SevenNet-l3i5 (machine-learned potential) run on Ga3PAs2 (Cm, monoclinic), -2.4% uniaxial strain along [001] finished: atomic volume = 22.4 Å^3/atom
DFT-PBE run on HfZr2Ti2N5 (I4/mmm), +2.4% biaxial strain in the (110) plane finished: strain perpendicular to the (110) plane = -0.951 %
DFT-PBEsol run on Ga2PAs (Pmn2_1, orthorhombic) finished: atomic volume = 21.3 Å^3/atom
MACE-MPA-0 (machine-learned potential) run on AuInSeTe (R3m, rhombohedral), +2.4% uniaxial strain along [0001], other dimensions held finished: strain energy = 1.622 meV/atom, tension-positive uniaxial stress = 0.631 GPa
DFT-PBE run on Zr2NP (R-3m, rhombohedral) finished: D(E) averaged from about 0.2 eV below to about 0.2 eV above E_F = 0.277 states/eV per atom, average v_F = 3.877 10⁵ m/s
PBE+D3(BJ) run on InGaS2, sheet, on the lattice of InGaSe2 (remark: doubtful) finished: electron affinity (EA) = 4.89 eV
DFT-PBE run on ScAlN2 (I41/amd) finished: ΔE_f = -1.52 eV per atom
MACE-MPA-0+D3(BJ) (machine-learned potential) run on trigonal Se (P3221) (remark: doubtful: it relaxed to a cell whose proportions differ from the given one's by over 8%) finished: lowest zone-center optical phonon frequency (negative if imaginary) = 84.13 1/cm
DFT-PBE run on Cd2Zn3O5 (I-4m2) finished: atomic volume = 14.1 Å^3/atom
DFT-PBEsol run on ZrHf7Si8 (Pmmm) finished: D(E) averaged from about 0.4 eV below to about 0.4 eV above E_F = 0.499 states/eV per atom
WC run on Ba2ZrTiO6 (I4mm, tetragonal), on the lattice of Pb2ZrTiO6 finished: computed band gap = 2.38 eV; vs lab value: unstrained Ba2ZrTiO6 (alloy, Pm-3m): band gap 3.3 eV (diffuse reflectance)
PET-MAD-S 1.6 (machine-learned potential) run on Ti4ZnGeC2 (P-6m2, hexagonal) finished: VRH shear modulus G = 83.95 GPa, Young's modulus (Voigt–Reuss–Hill average) = 209.9 GPa, elastic stiffness coefficient c11 = 266.2 GPa, elastic stiffness coefficient c12 = 79.55 GPa, elastic stiffness coefficient c13 = 85.60 GPa, elastic stiffness coefficient c33 = 227.4 GPa
rev-vdW-DF2 run on GeF2 (P212121), -0.5% biaxial strain in the (100) plane finished: hole effective mass (harmonic mean over directions) = 2.422 m₀, strain energy = 0.158 meV/atom, average in-plane stress (tensile positive) = -0.145 GPa
DFT-PBE run on SrI2 (Fm-3m) finished: VRH shear modulus G = 6.88 GPa, Young's modulus (Voigt–Reuss–Hill average) = 18.68 GPa, elastic stiffness coefficient c11 = 47.52 GPa, elastic stiffness coefficient c12 = 8.88 GPa, elastic stiffness coefficient c44 = 2.85 GPa
DFT-r2SCAN run on Ta2W3VC6 (Cm, monoclinic), -1% biaxial strain in the (010) plane finished: unit cell dimension a = 5.839 angstrom, unit-cell parameter b = 5.671 angstrom, unit cell dimension c = 7.723 angstrom, mass per unit volume = 13.71 g/cm³, average nearest-neighbor distance = 2.178 angstrom, minimum first-shell coordination distance d_min of V = 2.143 angstrom
GFN1-xTB (tight binding) run on ZrTi5N6 (C2/m, monoclinic), -1.2% uniaxial strain along [100] finished: strain energy = 1.159 meV/atom, tension-positive uniaxial stress = -3.757 GPa
SevenNet-0 (machine-learned potential) run on PbLa2Cu2O6 (I4/mmm, tetragonal) finished: elastic stiffness coefficient c44 = 17.21 GPa, Hill-averaged Poisson ratio = 0.372, longitudinal wave velocity of the polycrystalline aggregate = 4.770 km/s, transverse sound velocity v_t of the polycrystalline aggregate = 2.150 km/s, θ_D from the mean sound velocity = 300.8 K
DFT-PBE run on Na2Al2SiAs (P4mm, tetragonal) finished: ΔE_f = -0.21 eV per atom
EAM (force field) run on CoPtFe2 (Pmmm, orthorhombic) finished: atomic volume = 11.9 Å^3/atom
PBE+U run on ZnCr2O4 (Fd-3m, cubic), no spin (remark: doubtful: it includes the strain energy of another functional's geometry) finished: E − E(FM start) = 3572 meV per Cr atom
PET-OMat-S+D3(BJ) (machine-learned potential) run on ScOCl (P4/nmm) (remark: doubtful: it relaxed to a cell whose proportions differ from the given one's by over 8%) finished: atomic volume = 16.0 Å^3/atom
PET-OMat-S (machine-learned potential) run on MgIn2TiS6 (R3, rhombohedral) finished: lowest zone-center optical phonon frequency (negative if imaginary) = 64.31 1/cm
HSE03 run on MnP2O7 (P6_3/m, hexagonal), spins ferromagnetic finished: computed band gap = 3.33 eV
PET-MAD-S 1.6 (machine-learned potential) run on PdNiGe2 (P2_1/m, monoclinic), -1% biaxial strain in the (001) plane finished: strain energy = 1.681 meV/atom, average in-plane stress (tensile positive) = -1.843 GPa
MACE-MPA-0 (machine-learned potential) run on LuInGa2O6 (R3) finished: elastic stiffness coefficient c44 = 68.08 GPa, Hill-averaged Poisson ratio = 0.321, longitudinal wave velocity of the polycrystalline aggregate = 6.017 km/s, transverse sound velocity v_t of the polycrystalline aggregate = 3.091 km/s, θ_D from the mean sound velocity = 454.6 K
DFT-PBEsol run on TaMoW2 (P2/m, monoclinic) finished: lowest zone-center optical phonon frequency (negative if imaginary) = 145.9 1/cm
MACE-MPA-0+D3(BJ) (machine-learned potential) run on GaTe, 2D sheet finished: lowest zone-center optical phonon frequency (negative if imaginary) = 44.85 1/cm
DFT-PBE run on WMoO6 (P4mm, tetragonal) finished: atomic volume = 14.4 Å^3/atom
PBE+rVV10L run on CoNi3Ge2Si2 (Pm), +1.5% biaxial strain in the (001) plane finished: D(E) averaged from about 0.2 eV below to about 0.2 eV above E_F = 0.291 states/eV per atom
DFT-PBEsol run on Tl2S (P6_3/mmc, hexagonal) finished: atomic volume = 25.7 Å^3/atom; vs lab value: Tl2S (R3): volume 28.71 Å³/atom (diffraction)
GFN1-xTB (tight binding) run on wurtzite InN (P63mc), -2.25% biaxial strain in the (11-20) plane (remark: without LO-TO splitting) finished: highest optical phonon frequency at Γ = 443 1/cm; vs lab value: InN (F-43m): highest zone-centre phonon 457 cm⁻¹ (film, Raman scattering)
PET-OMat-S (machine-learned potential) run on Pb3ZrNb2O9 (P4/mmm), -1% biaxial strain in the (001) plane finished: strain energy = 3.036 meV/atom, average in-plane stress (tensile positive) = -3.482 GPa